Calculations on Lu substituting for Y in intermetallic MgY2Cu2 (space group P4/mbm) (12.5% Lu) with DFT-r2SCAN yield a cell length a of 7.649 Å, a unit cell dimension c of 3.651 Å, a mean dopant-site bond length (CN = 6) of 2.866 Å and a volume change per atom of -0.877 %. With DFT-PBEsol, we obtain for AgGaOS (space group P21/c) a cell length a of 9.232 Å, a b of 5.336 Å, a unit cell dimension c of 5.921 Å, a ρ of 5.224 g/cm³, a mean nearest-neighbour distance of 2.091 Å and a β (conventional cell) of 100.4 °. With r²SCAN+D3(BJ), we obtain for Au2BrI (space group Cmme) a cell length a of 5.947 Å, a b of 6.075 Å and a unit cell dimension c of 13.27 Å. When CuTi2Sb3 (P-4m2) is measured, a = 3.924, c = 8.645 Å (diffraction). With DFT-r2SCAN, we obtain for copper titanium antimonide (CuTi2Sb3) (space group P-4m2) a cell length a of 3.790 Å and a unit cell dimension c of 8.253 Å. Calculations on Cd substituting for Au in cobalt gold silicide (Co2AuSi4) (space group R-3m) (1 in 4) with DFT-r2SCAN yield a cell length a of 3.704 Å, a unit cell dimension c of 24.72 Å, a mean dopant-site bond length (CN = 8) of 2.760 Å and a volume change per atom of 1.520 %. Calculations on AlPS4 (space group C2/m) with HSE06+D3 yield a cell length a of 10.82 Å, a b of 7.311 Å, a unit cell dimension c of 6.330 Å, a ρ of 2.471 g/cm³, a mean nearest-neighbour distance of 2.088 Å and a β (conventional cell) of 91.19 °. Experimentally, La3Ni2O6 (I4/mmm) has a = 3.969, c = 19.315 Å (298 K, diffraction). Calculations on bilayer nickelate La3Ni2O6 with DFT-r2SCAN yield a cell length a of 3.932 Å and a unit cell dimension c of 19.54 Å. With DFT-HSE06, we obtain for GaPTe2Se2 (space group P1) a cell length a of 6.133 Å, a b of 6.153 Å, a unit cell dimension c of 6.362 Å, a ρ of 4.612 g/cm³, a mean nearest-neighbour distance of 2.337 Å and an average bond length from Ga to its 4 closest atoms of 2.541 Å. With DFT-r2SCAN, we obtain for intermetallic ZrRuAl (space group P31m) a cell length a of 7.301 Å and a unit cell dimension c of 3.309 Å. Calculations on hafnium selenide (HfSe5) (space group Cmcm) with r²SCAN+D3(BJ) yield a cell length a of 3.675 Å, a b of 13.71 Å and a unit cell dimension c of 12.31 Å. With DFT-r2SCAN, we obtain for CaLa2CSn (space group P2/m) a cell length a of 5.053 Å, a b of 5.211 Å and a unit cell dimension c of 5.205 Å. Calculations on La substituting for Zr (6-fold site) in hexagonal ZrO (space group P-62m) (1 in 18) with DFT-r2SCAN yield a cell length a of 5.347 Å, a unit cell dimension c of 3.201 Å, a mean dopant-site bond length (CN = 6) of 2.422 Å and a volume change per atom of 2.665 %. Calculations on S substituting for Se (site 2 of 2) in Ag2HgSiSe3Te (space group Cm) (1 in 12) with DFT-r2SCAN yield a cell length a of 8.507 Å, a b of 8.372 Å, a unit cell dimension c of 7.327 Å, a mean dopant-site bond length (CN = 4) of 2.515 Å and a volume change per atom of -0.867 %. With DFT-r2SCAN, we obtain for Ir substituting for Sr in strontium copper oxide (SrCu2O2) (space group I41/amd) (25% Ir) a cell length a of 5.916 Å, a unit cell dimension c of 8.654 Å, a mean dopant-site bond length (CN = 6) of 2.878 Å and a volume change per atom of 3.584 %. With DFT-r2SCAN, we obtain for intermetallic Mn2Pt9Sn (space group P4/mmm) a cell length a of 3.955 Å and a unit cell dimension c of 11.83 Å. With DFT-r2SCAN, we obtain for intermetallic Ir2Rh3Ni2 (space group P-1) a cell length a of 3.713 Å, a b of 4.579 Å, a unit cell dimension c of 5.926 Å, a ρ of 14.76 g/cm³, a mean nearest-neighbour distance of 2.619 Å and an average bond length from Ni to its 12 closest atoms of 2.641 Å. Calculations on MgZr2N (space group R3m) with DFT-r2SCAN yield a cell length a of 3.294 Å and a unit cell dimension c of 23.20 Å. Experimentally, TiAg (P4/nmm) has a = 2.903 Å. Calculations on gamma-CuTi-type TiAg with DFT-r2SCAN yield a cell length a of 2.900 Å and a unit cell dimension c of 8.150 Å. With r²SCAN+D3(BJ), we obtain for tungsten titanium molybdenum sulfide (W2TiMoS8) (space group Pmm2) a cell length a of 3.194 Å, a b of 12.21 Å and a unit cell dimension c of 5.578 Å. Calculations on vanadium substituting for Fe in L12 Fe3Ga (1 in 24) with DFT-PBEsol (remark: doubtful) yield a cell length a of 3.599 Å, a mean dopant-site bond length (CN = 12) of 2.559 Å and a volume change per atom of 0.045 %. With DFT-r2SCAN, we obtain for Hf2TaGe2 (space group P4/mbm) a cell length a of 6.913 Å, a unit cell dimension c of 3.724 Å, a ρ of 12.75 g/cm³, a mean nearest-neighbour distance of 2.633 Å and a shortest interatomic distance of 2.552 Å. Calculations on Hg substituting for Ag (site 1 of 2) in Fr2Ag2HfSe4 (space group C2) (1 in 8) with DFT-r2SCAN yield a cell length a of 6.463 Å, a b of 14.74 Å, a unit cell dimension c of 6.364 Å, a mean dopant-site bond length (CN = 4) of 2.924 Å and a volume change per atom of 2.037 %. Calculations on Ag substituting for Pt in intermetallic PtNi2Cu5 (space group Pbam) (1 in 4) with DFT-r2SCAN yield a cell length a of 5.113 Å, a b of 10.21 Å, a unit cell dimension c of 3.597 Å, a mean dopant-site bond length (CN = 12) of 2.594 Å and a volume change per atom of 0.351 %. Calculations on K substituting for Ba in cubic perovskite BaMoO3 (1 in 8) with DFT-r2SCAN yield a cell length a of 4.024 Å, a mean dopant-site bond length (CN = 12) of 2.849 Å and a volume change per atom of -0.983 %.